First-principles data

Within vdW-DF-C09, CdMg<sub>3</sub>O<sub>4</sub> [C2/m] (remark: doubtful: it includes the strain energy of another functional's geometry) is found to have a formation energy from the elements of -2.62 eV per atom.
Hf<sub>2</sub>N<sub>4</sub>RuTi [Pmmm] (under an applied pressure of 6 GPa) was studied in SCAN, where its DOS near E<sub>F</sub> (about ±0.2 eV) equals 0.449 states/eV per atom.
Within DFT (PBEsol), AsGa<sub>3</sub>N<sub>2</sub> [P6<sub>3</sub>mc] is found to have a volume per atom of 14.6 Å3/atom.
Within DFT (PBEsol), CoFe<sub>5</sub>NiPt [P4/mmm] is found to have a unit cell dimension a of 3.582 Å, a cell length c of 7.233 Å, a mass density of 10.59 g/cm^3 and an average nearest-neighbor distance ⟨d<sub>NN</sub>⟩ of 2.478 Å.
Within DFT-LDA, Ge<sub>7</sub>Si<sub>3</sub> [R3m] is found to have a calculated direct band gap of 0.735 eV.
Within DFT (PBE), HfSi<sub>8</sub>V<sub>3</sub> [Amm2] is found to have a DOS near E<sub>F</sub> (about ±0.4 eV) of 0.539 states/eV per atom.
Within HSE06@PBE, Mg<sub>4</sub>SeTe<sub>3</sub> [Pm] is found to have a calculated direct band gap of 2.870 eV.
CdMgO<sub>3</sub>Zn [P3m1] ((11-20) in-plane biaxial strain of -1%) was studied in r2SCAN meta-GGA, where its calculated direct band gap equals 1.701 eV.
HfZr3Ru2N6 [P-3m1] was studied in DFT (PBEsol), where its mass density equals 8.907 g/cm^3, its average nearest-neighbor distance ⟨d<sub>NN</sub>⟩ equals 2.168 Å, its unit cell dimension a equals 3.109 Å, its cell length c equals 16.44 Å and its mean Ru-site bond distance (CN = 6) equals 2.210 Å.
Within DFT (PBEsol), spinel MgRh2O4 [Fd-3m] is found to have a K<sub>0</sub> of 184 GPa.
Within DFT (PBE), FeSiZr [Pnma] is found to have a formation energy from the elements of -0.77 eV per atom.
In experiments on unstrained InN (P63mc), the band gap is 0.7 eV (300 K, direct). rock-salt InN [Fm-3m] (on the lattice of ZrN) was studied in LDA (VWN), where its calculated direct band gap equals 1.255 eV.
Within r2SCAN meta-GGA, Al<sub>6</sub>VY [Cmcm] (Amm2-ordered, unlike-pair fraction 100%) (remark: doubtful: it includes the strain energy of another functional's geometry) is found to have a formation energy from the elements of -0.22 eV per atom.
Within PBE+U, BaCsO<sub>3</sub>V [Cmce] is found to have a volume per atom of 20.3 Å3/atom.
HfO<sub>4</sub>Zr [P-4m2] (uniaxial strain ε = +1.2% along [110]) was studied in PET-OMat-S (machine-learned potential), where its volume per atom equals 11.5 Å3/atom.
O<sub>4</sub>TiV [Cmmm] (uniaxial strain ε = +1.5% along [001]) was studied in DFT (PBE), where its longest Ti–neighbour distance in the first coordination sphere equals 2.012 Å and its mean ε<sub>trans</sub> equals -0.511 %.
As measured, unstrained C (diamond, Fd-3m) has a highest zone-centre phonon of 1332 cm⁻¹ (single crystal, T2g, Raman). carbon (C) [Fd-3m] (uniaxial strain ε = -1% along [110]) was studied in r2SCAN+D3(BJ) (remark: without LO-TO splitting), where its ω<sub>max</sub>(Γ) equals 1357 cm⁻¹.
CGeMoSn [Pmm2] was studied in DFT (PBE), where its formation energy from the elements equals 0.69 eV per atom.
Within PET-MAD-S 1.6 (machine-learned potential), Al<sub>3</sub>CuHf<sub>2</sub> [Cm] ((001) in-plane biaxial strain of -1%) is found to have an elastic strain energy of 2.749 meV/atom and a mean in-plane stress σ<sub>∥</sub> (positive = tensile) of -2.702 GPa.
Within r2SCAN meta-GGA, Sr2HfSnO6 [I4/m] (remark: doubtful: it includes the strain energy of another functional's geometry) is found to have a formation energy from the elements of -3.07 eV per atom.
AlGaInP<sub>3</sub> [P3m1] ((11-20) in-plane biaxial strain of +0.75%) was studied in HSE06@PBE, where its calculated band-gap energy equals 1.92 eV.
Within r2SCAN+D3(BJ), elemental selenium (Se) [Pm-3m] (+3.6% biaxial strain in (001), no Poisson relaxation) (remark: doubtful) is found to have a Fermi velocity averaged over the Fermi surface of 15.27 10⁵ m/s and an elastic strain energy of 29.55 meV/atom.
In the lab, unstrained YbSe (Fm-3m) shows a volume of 26.09 Å³/atom (diffraction). rock salt ytterbium(II) selenide ((001) in-plane biaxial strain of +3%) was studied in DFT (PBEsol) (remark: doubtful), where its volume per atom equals 25.6 Å3/atom.
Co<sub>3</sub>Fe [P4/mmm] was studied in DFT (PBEsol), where its c-axis Drude plasma frequency equals 6.192 eV, its ρ<sub>0λ</sub> averaged over transport directions equals 5.563 10⁻¹⁶ Ω m², its (ρλ)_ab equals 5.075 10⁻¹⁶ Ω m² and its c-axis resistivity–mean free path product equals 6.889 10⁻¹⁶ Ω m².
Cu2STe [Cm] was studied in HSE06 hybrid DFT, where its calculated band-gap energy equals 0.00 eV.
Within DFT (PBE), AuSbSn<sub>2</sub>Te<sub>5</sub> [P3m1] is found to have a calculated band-gap energy of 0.00 eV.
Within MACE-MPA-0 (machine-learned potential), Ge<sub>3</sub>N<sub>8</sub>Si<sub>3</sub> [R3] (uniaxial strain ε = +0.75% along [0001]) is found to have a volume per atom of 10.8 Å3/atom.
Within r2SCAN meta-GGA, Ba<sub>3</sub>O<sub>9</sub>PbTa<sub>2</sub> [P-3m1] is found to have an average electron effective mass of 1.48 mₑ.
Within HSE06@PBE, GaIn<sub>3</sub>Te<sub>4</sub> [P3m1] ((0001) in-plane biaxial strain of -3%) is found to have a calculated direct band gap of 1.422 eV.
HfSi<sub>6</sub>Ti<sub>5</sub> [Pmmm] was studied in rSCAN (remark: doubtful: it includes the strain energy of another functional's geometry), where its formation energy from the elements equals -0.51 eV per atom.
In6PAs5 [Pm] (+4.5% shear strain between [001] and [100]) was studied in MACE-MPA-0 (machine-learned potential), where its elastic strain energy equals 3.408 meV/atom and its τ<sub>shear</sub> equals 0.821 GPa.
Hg<sub>3</sub>PbSe<sub>2</sub>Te<sub>2</sub> [Cm] was studied in DFT (PBEsol) (remark: doubtful: the gap is so narrow that the bands may be inverted), where its average electron effective mass equals 0.12 mₑ.